Crystal; Space group; Theory; Calculated band gap [eV]; observed
CoNi3O4; Cmmm, #65; r2SCAN+U; 2.92; -
CdCl2; P-3m1; HSE06 hybrid DFT; 5.00; CdCl2 (R-3m): band gap = 6.4 eV (single crystal, near-normal-incidence reflectance)
Al2BeAg4Si3O12; P-42c, #112; HSE06 hybrid DFT; 3.58; -
CeSr23PoTe7O48; P-1, #2; r2SCANh; 1.54; -